Computed values

| Compound | Symmetry | Theory | Shear modulus [GPa] | Young's modulus [GPa] | Poisson ratio | Density [g/cm³] | Hydrostatic bulk modulus [GPa] | Universal anisotropy index | expt. |
|---|---|---|---|---|---|---|---|---|---|
| C5H11Cl2O3V | P-1 | r²SCAN+rVV10 | 7.6 | 19.3 | 0.27 | 1.86 | 13.6 | 0.79 | - |
| HfZrRuRh | F-43m | r2SCAN | 41.6 | 116 | 0.40 | 11.4 | 190 | 1.6 | - |
| Cu6RhF12 | R-3 | r2SCAN | 22.1 | 60.8 | 0.37 | 5.30 | 72.4 | 0.65 | - |
| Sm2O3 | Ia-3 | r2SCAN | 57.6 | 152 | 0.32 | 7.09 | 141 | 0.14 | Young's modulus 183 GPa (cubic), density 7.255 g/cm³ (cubic), bulk modulus 116 GPa (powder, equation of state); Sm2O3 (C2/m): shear modulus 54.8 GPa (polycrystal, room-temperature moduli extrapolated linearly to zero porosity); Sm2O3 (phase not stated): Poisson's ratio 0.32 (293 K) |
| ordered Sn0.25Ge0.75S | Pm | r²SCAN+rVV10 | 23.3 | 56.0 | 0.20 | 4.40 | 27.4 | 1.5 | - |
| Rh2InSn2 | Pmmn | r2SCAN | 42.0 | 113 | 0.35 | 9.55 | 126 | 0.09 | - |
| Pt5Zn | Cmmm | r2SCAN | 74.9 | 204 | 0.36 | 19.3 | 248 | 0.43 | - |
| Rb3Co(CN)6 | P2_1/c | r2SCAN | 6.0 | 16.2 | 0.35 | 2.47 | 18.0 | 1.4 | - |
| Nb2CrRh | P4/mmm | r2SCAN | 62.4 | 171 | 0.37 | 9.26 | 225 | 0.12 | - |
| C11H9CuN2O6P | P-1 | r²SCAN+rVV10 | 6.2 | 16.8 | 0.34 | 2.06 | 13.4 | 14 | - |
| C36H44 | P-1 | r²SCAN+rVV10 | 6.9 | 17.9 | 0.29 | 1.24 | 13.3 | 2.9 | - |
| LaCoRuSi2 | I-4m2 | r2SCAN | 83.4 | 204 | 0.22 | 6.94 | 116 | 0.60 | - |
| Zr9Zn4O3 | P6_3/mmc | r2SCAN | 68.6 | 176 | 0.28 | 7.09 | 135 | 0.06 | - |
| C4H11BBrF4N | P21/m | r²SCAN+rVV10 | 8.6 | 22.2 | 0.28 | 2.02 | 17.0 | 0.35 | - |
| BaSbBr | P2_1/m | r²SCAN+rVV10 | 22.0 | 54.6 | 0.24 | 5.55 | 34.9 | 0.43 | - |
| Cr5Rh6As | Immm | r2SCAN | 101 | 258 | 0.28 | 9.64 | 194 | 0.82 | - |